β-Ni$_4$Mo(100) surface, 8.5 Å thick layer by HSE06 => computed VBM–CBM gap 0.00 eV; vs experiment: bulk Ni4Mo (I4/m): band gap = 0 eV (metallic, no gap)
Hf2V3Rh (space group R-3m), neutral Rh-on-V antisite, 24-atom cell, from the pure elements by r2SCAN => formation energy E$_f$ -1.08 eV
GaAgLa$_6$ (space group C2/m), copper dopant on a silver site (CuAg), sublattice concentration 1/4 by PBEsol => ΔE$_{sub}$ 0.28 eV
CdRb$_2$Cl$_2$Br$_2$ (space group I4/mmm) by r2SCAN+D4 => mean atomic volume 32.9 A^3/atom
Fe$_2$La$_3$B$_2$N$_3$(100) surface (space group I4/mmm), 3.6 Å thick layer by PBEsol => computed VBM–CBM gap 0.00 eV
NiPdPt$_2$Fe$_2$(010) surface (space group Cm), 3.8 Å thick layer by r2SCAN => magnetization M 1.50 Bohr magnetons per atom
NiMnF$_6$(11$\bar{2}$0) surface (space group R$\bar{3}$), 12.4 Å thick layer by HISS => computed VBM–CBM gap 0.76 eV
Mo$_2$WSn$_2$S$_{10}$ (space group P1), neutral vacant sulfur site (VS) (site 3 of 6), supercell of 30 atoms by TPSSh (remark: doubtful) => computed largest E$_g$ near the Fermi energy 0.441 eV, computed energy separation between the highest filled and lowest empty states 0.441 eV
Ag2PdF4, (010) film, about 9 Å thick (on the ordered crystal's own axes), with Cl for the outermost F by HSE06 => ionization potential 7.01 eV
monoclinic AgCuGa2Te2Se2 (space group C2, monoclinic) by B3LYP => Debye temperature from elastic constants 222.0 K
In$_8$Ag$_3$Au(111) surface (space group Pm$\bar{3}$m), 7.6 Å thick layer by optB88-vdW => computed VBM–CBM gap 0.00 eV
SnHf$_4$Ge (space group P4/mcc), aluminum dopant on a germanium site (AlGe), x_Al = 12.5% by optB88-vdW => DOS within ~0.4 eV of E$_F$ 0.489 states/eV per atom
Ga$_3$Rh$_2$Sr$_2$ (space group C2/m), cobalt dopant on a rhodium site (CoRh), sublattice concentration 1/8 by HSE06 (remark: doubtful: the cells may differ in a second way, such as a distortion that only some of them made, so their differences needn't come from the stated change) => DOS within ~0.4 eV of E$_F$ 0.332 states/eV per atom
scrutinyite-type SnO$_2$(110) surface, 11.0 Å thick layer by r2SCAN+D3(BJ)-ATM => computed VBM–CBM gap 1.78 eV; vs experiment: SnO2 (Pbcn): band gap = 3.74 eV (film, optical transmission)
Cu$_2$BaO$_2$ (space group I4$_1$/amd) by HSE06 (remark: doubtful: two programs disagree under PBEsol) => lattice constant c 10.07 Å; vs experiment: a = 5.722, c = 10.064 Å (diffraction)
GaZr$_4$C$_2$ (space group Cmcm), neutral vacant zirconium site (VZr) (4-fold site), 42-atom cell, μ$_i$ = μ$_i$(pure element) by LDA (remark: doubtful: it includes the strain energy of another functional's geometry) => formation energy E$_f$ 6.49 eV
CdAs$_2$ (space group I4$_1$22) by r2SCANh => computed largest E$_g$ near the Fermi energy 1.078 eV, computed energy separation between the highest filled and lowest empty states 1.078 eV; vs experiment: band gap = 1.0 eV (approximate value, crystalline)
1T-ZrTe$_2$ (space group P$\bar{3}$m1), gallium dopant on a zirconium site (GaZr), x_Ga = 25% by rev-vdW-DF2 => DOS within ~0.4 eV of E$_F$ 0.451 states/eV per atom
Nb8AsP7 (space group Amm2), Bi substituting for P (site 3 of 5), 1 in 14 by r2SCAN+SOC => DOS within ~0.4 eV of E$_F$ 0.269 states/eV per atom
β-TeI, antimony dopant on a tellurium site (SbTe) (5-fold site), sublattice concentration 1/12 by r2SCAN+D3(BJ) => ΔE$_{sub}$ 0.26 eV
IrBaO$_4$ (space group C2/c) by r2SCAN => unit-cell edge length a 6.673 Å, unit-cell edge length b 10.05 Å, lattice constant c 6.242 Å, density 6.645 g/cm³, mean distance to the closest neighbouring atom 1.999 Å, β angle of the conventional unit cell 109.9 degrees
RhAgF$_4$ (space group Cmmm) by r2SCAN+rVV10 => unit-cell edge length a 7.441 Å, unit-cell edge length b 7.481 Å, lattice constant c 3.102 Å
Sn$_2$Ge$_2$STe$_3$ (space group R3m), neutral vacant tellurium site (VTe) (next to 6 Ge), supercell of 32 atoms by HSE06 => computed largest E$_g$ near the Fermi energy 0.655 eV, computed energy separation between the highest filled and lowest empty states 0.655 eV
As$_2$O$_3$, neutral vacant oxygen site (VO) (site 2 of 3) in a sheet, supercell of 20 atoms by BLYP => EA 2.31 eV
Pt$_4$Y$_3$Ge$_4$ (space group C2/m), neutral vacant platinum site (VPt), 33-atom cell, μ$_i$ = μ$_i$(pure element) by SevenNet-0 (machine-learned potential) => formation energy E$_f$ 1.42 eV
Ta3B2 (space group P4/mbm), Zn substituting for Ta (6-fold site), 1 in 18 by HSE06 => DOS within ~0.4 eV of E$_F$ 0.259 states/eV per atom
Mn$_3$TeO$_8$ (space group C2/m), neutral vacant oxygen site (VO) (site 2 of 3), 36-atom cell, μ$_i$ = μ$_i$(pure element) by PBEsol (remark: not the ground state; doubtful: the cell isn't fully relaxed) => formation energy E$_f$ 2.40 eV
Cd$_2$PbSeTe$_2$(010) surface (space group Cm), 4.5 Å thick layer by LDA => ionization potential 5.53 eV
CuAuV$_4$C$_2$ (space group P$\bar{6}$m2), neutral vacant vanadium site ($\mathrm{Va_{V}}$) (site 2 of 2), 32-atom cell, μ$_i$ = μ$_i$(pure element) by MACE-MPA-0 (machine-learned potential) => formation energy E$_f$ 3.18 eV
LiPtIn2 (space group Fm-3m), neutral In vacancy, 32-atom cell, from the pure elements by revTPSS (remark: doubtful: it includes the strain energy of another functional's geometry) => formation energy E$_f$ 0.86 eV
Zn$_2$PSb$_3$ (space group Cmc2$_1$) by SG4 => DOS within ~0.4 eV of E$_F$ 0.246 states/eV per atom
Ge3Si (space group C2), As substituting for Si (next to 3 Ge and 1 Si), 1 in 6 by HSE06 => ΔE$_{sub}$ 0.43 eV